- orthorhombic ordered Hf0.75Zr0.25O2 in Pmm2: mBJ theoretical widest band gap in the vicinity of the Fermi level 5.686 eV, theoretical highest occupied to lowest unoccupied eigenvalue gap 5.686 eV
- In2GaAlO6 in Cm: PW91 theoretical widest band gap in the vicinity of the Fermi level 1.906 eV, theoretical highest occupied to lowest unoccupied eigenvalue gap 1.906 eV
- trigonal Zn3SSeTe in P3m1: r²SCAN theoretical widest band gap in the vicinity of the Fermi level 0.782 eV, theoretical highest occupied to lowest unoccupied eigenvalue gap 0.782 eV
- hexagonal ordered W0.5Mo0.5O2 in P-6m2: HSE03 theoretical widest band gap in the vicinity of the Fermi level 0.798 eV, theoretical highest occupied to lowest unoccupied eigenvalue gap 0.798 eV
- monoclinic Al2Ga2GeO8 in C2/m, neutral missing oxygen atom (VO) (next to 1 Ga and 2 Ge), 26-atom cell: vdW-DF-cx theoretical widest band gap in the vicinity of the Fermi level 2.553 eV, theoretical highest occupied to lowest unoccupied eigenvalue gap 2.553 eV
- WO2, oxygen-site phosphorus (PO) in a sheet, 4.17% P: HSE theoretical widest band gap in the vicinity of the Fermi level 1.503 eV, theoretical highest occupied to lowest unoccupied eigenvalue gap 0.000 eV
- HfZr2TiO8 in Pm, Cu substituting for Ti, 1 in 4: GGA-PBE theoretical widest band gap in the vicinity of the Fermi level 2.095 eV, theoretical highest occupied to lowest unoccupied eigenvalue gap 0.000 eV
- hexagonal WSeTe in P-6m2, tungsten-site niobium (NbW) (next to 6 Te), 1 in 8: PBE+D3(BJ) theoretical widest band gap in the vicinity of the Fermi level 0.472 eV, theoretical highest occupied to lowest unoccupied eigenvalue gap 0.000 eV
- orthorhombic ordered MoS1.5Se0.5 in Pmn2_1, sulfur-site arsenic (AsS) (site 3 of 3), 1 in 12: PBE+D3(BJ) theoretical widest band gap in the vicinity of the Fermi level 0.510 eV, theoretical highest occupied to lowest unoccupied eigenvalue gap 0.000 eV [experimental value: MoS1.5Se0.5 (alloy, P63/mmc): optical gap 1.79 eV (1 layer, photoluminescence)]
- rhombohedral CdZnGeSiO6 in R3: r2SCAN+D3(BJ) theoretical widest band gap in the vicinity of the Fermi level 3.169 eV, theoretical highest occupied to lowest unoccupied eigenvalue gap 3.169 eV
- MgZnAl4O8 in F-43m, neutral O interstitial, 28-atom cell: HSE06@PBE theoretical widest band gap in the vicinity of the Fermi level 5.638 eV, theoretical highest occupied to lowest unoccupied eigenvalue gap 5.638 eV
- rhombohedral ordered PbS0.5Te0.5 in R-3m, tellurium-site arsenic (AsTe), 25% As: rSCAN theoretical widest band gap in the vicinity of the Fermi level 0.436 eV, theoretical highest occupied to lowest unoccupied eigenvalue gap 0.000 eV